First-principles data

## SrAgIn2Sn [I4mm, no. 107]
PBEsol results
density of states within about 0.2 eV of the Fermi energy: 0.236 states/eV per atom
isotropic shear modulus μ (Hill approximation): 20.97 GPa
Young's modulus E in the Hill approximation: 55.35 GPa
elastic stiffness constant C11: 65.48 GPa
elastic stiffness constant C12: 47.95 GPa
elastic stiffness constant C13: 33.76 GPa

## BeZn4S4Te [R3m]
HISS results
calculated bandgap: 1.59 eV

## ordered Mg0.5Zn0.5Se [P-4m2, no. 115], +0.75% shear strain between [100] and [001]
PET-MAD-S 1.6 (machine-learned potential) results
E_strain: 0.200 meV atom⁻¹
tangential stress: 0.292 GPa

## Ag2SiSTe2 [Cmc21]
r2SCAN results
lowest optical phonon frequency at Γ (imaginary shown as negative): 20.24 cm^-1

## Ta2TiAl9 [Fmmm, no. 69]
r2SCAN-L results
atomic volume: 15.5 Å³/atom

## Al2GeTe [I-42d, no. 122]
TASK results
harmonic mean of the directional hole effective masses: 0.272 m_e

## YIn2Ga2N5 [Imm2, no. 44]
PET-MAD-S 1.6+D3(BJ) (machine-learned potential) results
lowest optical phonon frequency at Γ (imaginary shown as negative): 76.89 cm^-1
lattice thermal conductivity (κ_xx + κ_yy + κ_zz)/3 at room temperature: 40.65 W/(m·K)
directionally averaged lattice thermal conductivity at room temperature without isotope scattering: 41.84 W/(m·K)

## TiZrSnS6 [Cm, no. 8], +0.8% biaxial strain in the (001) plane
MACE-MPA-0+D3(BJ) (machine-learned potential) results
remark: without LO-TO splitting
highest Γ-point phonon frequency: 335 cm^-1

## SnGe3 [Cmcm]
PBEsol results
atomic volume: 25.7 Å³/atom

## Sn3S2Se4 [P-3m1, no. 164], +1.5% biaxial strain in the (0001) plane
mTASK results
calculated bandgap: 1.74 eV

## WFe3Si2 [P4/mmm, no. 123], -0.75% uniaxial strain along [100]
r2SCAN results
calculated bandgap: 0.00 eV

## Ti2TaNbN4 [P3m1]
PBEsol results
atomic volume: 12.4 Å³/atom

## CaAg2 [Imma]
HISS results
atomic volume: 24.1 Å³/atom
experiment: volume = 23.05 Å³/atom (diffraction)

## ordered NaLi2P0.5Sb0.5 [Pmm2, no. 25]
PBEsol+D4 results
remark: doubtful: it relaxed to a cell whose proportions differ from the given one's by over 8%
atomic volume: 19.5 Å³/atom

## Sc2InN3 [Immm, no. 71], at 5 GPa
LDA results
atomic volume: 11.2 Å³/atom

## NbCu [P4/mmm]
HISS results
atomic volume: 14.9 Å³/atom